Task: estimate the HSEsol result for CaSi2B2O8 (Pnma).
Answer: average volume per atom 10 Å^3/atom
In experiments on it, the volume is 10.46 Å³/atom (diffraction).

Q: What does vdW-DF-cx give for NbIr (P4/mmm)?
A: The average volume per atom is 16 Å^3/atom.
As measured, it has a volume of 15.68 Å³/atom (diffraction).

Q: What does HSE give for K4Nb2S11 (Pca21)?
A: The average volume per atom is 27 Å^3/atom.
Measurements on it find a volume of 25.87 Å³/atom (293 K, diffraction).

Q: What does r²SCAN give for cerussite (lead(II) carbonate) (Pnma, no. 62)?
A: The average volume per atom is 13 Å^3/atom.
In experiments on PbCO3 (Pnma), the volume is 13.50 Å³/atom (diffraction).

Q: What does r2SCAN+D4 give for potassium metaborate (R-3c, no. 167)?
A: The average volume per atom is 14 Å^3/atom.
In the lab, it shows a volume of 14.37 Å³/atom (diffraction).

Task: estimate the PET-OMATPES (a learned potential that was trained on r2SCAN), at its own relaxed structure and not DFT's result for scheelite-type calcium tungsten oxide.
Answer: average volume per atom 13 Å^3/atom
As measured, it has a volume of 13.04 Å³/atom (298 K, diffraction).

Q: What does revPBE+D3 give for α-hexaboron monoxide?
A: The average volume per atom is 7 Å^3/atom.
Experimentally, it has a volume of 7.37 Å³/atom (diffraction).

Q: What does PET-OMATPES (a learned potential that was trained on r2SCAN), at its own relaxed structure and not DFT's give for δ-titanium dihydride?
A: The average volume per atom is 7 Å^3/atom.
As measured, TiH2 (Fm-3m) has a volume of 7.25 Å³/atom (diffraction).

Task: estimate the revTPSS result for hausmannite (trimanganese tetroxide).
Answer: average volume per atom 11 Å^3/atom
When Mn3O4 (I41/amd) is measured, the volume is 11.25 Å³/atom (295 K, diffraction).

Task: estimate the B3LYP result for B2 ScPt (Pm-3m).
Answer: average volume per atom 18 Å^3/atom
Experimentally, ScPt (Pm-3m) has a volume of 17.45 Å³/atom (diffraction).

Q: What does r2SCAN0 give for cubic Laves phase ScCo<sub>2</sub>?
A: The average volume per atom is 15 Å^3/atom.
Experimentally, it has a volume of 13.63 Å³/atom (diffraction).

Task: estimate the r²SCAN result for rock-salt LaTe (Fm-3m).
Answer: average volume per atom 34 Å^3/atom
Measurements on LaTe (Fm-3m) find a volume of 33.11 Å³/atom (diffraction).